| Formula | Symmetry | Case | Theory | Remark | Result | experiment |
|---|---|---|---|---|---|---|
| VC | Fm-3m | on the lattice of TiC | PET-OMat-S (machine-learned potential) | - | bulk modulus 175 GPa | - |
| Na2Bi2S3Se | #44 | - | DFT (PBE) | - | volume 24.8 Å³ per atom | - |
| CdSnS2 | #160 | +0.75% [1-100] uniaxial strain | r²SCAN+rVV10 | - | mean electron mass 0.40 electron masses | - |
| CdHgZnS3 | #44 | +6.75% [001]/[100] shear strain | DFT-LDA | - | hole mass (harmonic mean over directions) 0.194 m_e; energy relative to the unstrained cell 10.07 meV/atom; shear stress 2.138 GPa | - |
| rock-salt NaBr | #225 | - | AM05 | - | static permittivity 7.1 | static permittivity 6.4 |
| Fe4Ni | Fmmm | -2% biaxial strain in the (001) plane | DFT (PBEsol) | - | density of states within about 0.2 eV of the Fermi level 1.059 states/eV per atom; spin polarisation near the Fermi level 8.77 %; largest spin moment on one atom 2.250 μB; energy relative to the unstrained cell 10.92 meV/atom; mean in-plane stress, positive in tension -8.392 GPa | - |
| SnSi2O6 | #21 | using the GeSi2O6 cell parameters | DFT (PBE) | - | mean distance to the nearest neighbour 1.648 Å; mean distance from the Sn site to its 4 nearest neighbours 1.926 Å | - |
| MgSnAs2 | #156 | - | PBE+D3 | doubtful: it includes the strain energy of another functional's geometry | energy of formation -0.29 eV per atom | - |
| baddeleyite-type TiO2 | #14 | - | DFT (PBEsol) | - | density 4.650 g/cm³; mean distance to the nearest neighbour 1.908 Å; lattice constant a 4.774 Å; lattice constant b 4.857 Å; lattice constant c 4.996 Å; β of the conventional cell 100.0 ° | density 4.72 g/cm³ (akaogiite) |
| Ba2SrTi3O9 | #25 | - | DFT (PBE) | - | volume 13.0 Å³ per atom | - |
| NbMoSe2S2 | #156 | -1.5% uniaxial deformation along [1-100], cell otherwise fixed | GFN1-xTB (tight binding) | - | density of states within about 0.2 eV of the Fermi level 0.766 states/eV per atom; energy relative to the unstrained cell 1.380 meV/atom; uniaxial stress, positive in tension -1.827 GPa | - |
| NbIrAl2 | #119 | - | DFT (PBEsol) | - | density 9.313 g/cm³; mean distance to the nearest neighbour 2.720 Å; lattice constant a 3.846 Å; lattice constant c 8.173 Å; mean distance from the Ir site to its 12 nearest neighbours 2.777 Å | - |
| BiAsSeTe2 | R3m | - | r²SCAN+D3(BJ) | - | hole mass (harmonic mean over directions) 0.262 m_e | - |
| ordered GaSe0.75S0.25 | #156 | - | PET-OMat-S+D3(BJ) (machine-learned potential) | - | elastic constant C44 8.72 GPa | - |
| RbAsF6 | R-3 | -1.6% uniaxial strain along [0001] | DFT (PBE) | - | calculated band gap 5.14 eV | - |
| Mo2NbS5Se | - | 2D form | DFT (PBEsol) | - | density of states within about 0.2 eV of the Fermi level 0.359 states/eV per atom | - |